Simulation summary

According to r2SCAN meta-GGA, tetragonal AlB2As3 (space group I-4m2, tetragonal) (at 2.5 GPa) has an average volume per atom of 16 A^3/atom.
At the r2SCAN+D3(BJ) level, orthorhombic NaCu2PSe2S2 (space group Fmm2, orthorhombic) shows an average volume per atom of 20 A^3/atom.
According to mBEEF, ScPtPdIn (space group F-43m) (-2.4% biaxial strain in the (111) plane) has an average volume per atom of 17 A^3/atom.
According to HISS, rhombohedral CdHgS2 (space group R3m, rhombohedral) (at 3 GPa) has an average volume per atom of 24 A^3/atom.
At the PET-OMat-S (machine-learned potential) level, monoclinic SrHfV2O8 (space group C2/m, monoclinic) shows an average volume per atom of 16 A^3/atom.
According to HISS, hcp indium (space group P6_3/mmc, hexagonal) has an average volume per atom of 27 A^3/atom. As measured, In (I4/mmm) has a volume of 26.14 Å³/atom (diffraction).
At the GGA-PBEsol level, monoclinic Be2Hg4TeSe5 (space group Cm, monoclinic) (-3% biaxial strain in the (001) plane) shows an average volume per atom of 24 A^3/atom.
At the HSE06 hybrid DFT level, Ce4Mn4SiGe3 (space group I4mm) shows an average volume per atom of 19 A^3/atom.
At the BLYP+D3(BJ) level, tetragonal MgZn2O3 (space group I4/mmm, tetragonal) (at 3 GPa) shows an average volume per atom of 10 A^3/atom.
At the GGA-PBEsol level, rhombohedral In7P5Sb2 (space group R3m, rhombohedral) shows an average volume per atom of 28 A^3/atom.
At the MACE-MPA-0 (machine-learned potential) level, BaSr3Mg2As4 (space group Cm) shows an average volume per atom of 30 A^3/atom.
At the rVV10 level, triclinic CaMnBr5Cl (space group P1, triclinic) shows an average volume per atom of 29 A^3/atom.
At the GGA-PBEsol level, orthorhombic LaCo2NiCu2 (space group Cccm, orthorhombic) shows an average volume per atom of 14 A^3/atom.
According to TM, GeSiC2 (space group P-4m2) (+1.2% biaxial strain in the (001) plane) has an average volume per atom of 11 A^3/atom.
At the PET-OMat-S (machine-learned potential) level, tetragonal InAl2P2Sb (space group I-4m2, tetragonal) shows an average volume per atom of 26 A^3/atom.
According to r2SCAN meta-GGA, BaGa3Mg (space group I4mm) has an average volume per atom of 24 A^3/atom.
According to PET-MAD-S 1.6 (machine-learned potential), orthorhombic B3N2P (space group C222, orthorhombic) (at 6 GPa) has an average volume per atom of 8 A^3/atom.
At the WC level, orthorhombic Al4NP3 (space group Amm2, orthorhombic) (at 12 GPa) shows an average volume per atom of 16 A^3/atom.
According to TPSS, orthorhombic osmium diboride (-1% biaxial strain in the (001) plane) has an average volume per atom of 9 A^3/atom. In experiments on unstrained OsB2 (Pmmn), the volume is 9.14 Å³/atom (diffraction).
According to r2SCAN meta-GGA, SnO2 (space group P1) has an average volume per atom of 27 A^3/atom. In the lab, SnO2 (P42/mnm) shows a volume of 11.91 Å³/atom (diffraction).
At the GGA-PBEsol level, high-temperature barium metasilicate shows an average volume per atom of 16 A^3/atom.
At the TPSS level, tetragonal Al5P4Sb (space group I-4, tetragonal) (-4.5% biaxial strain in the (001) plane) shows an average volume per atom of 21 A^3/atom.
According to GGA-PBEsol, LaAgGa6 (space group P4/mmm) has an average volume per atom of 19 A^3/atom.
According to PET-MAD-S 1.6+D3(BJ) (machine-learned potential), monoclinic FrBrCl (space group C2/m, monoclinic) (at 2 GPa) has an average volume per atom of 36 A^3/atom.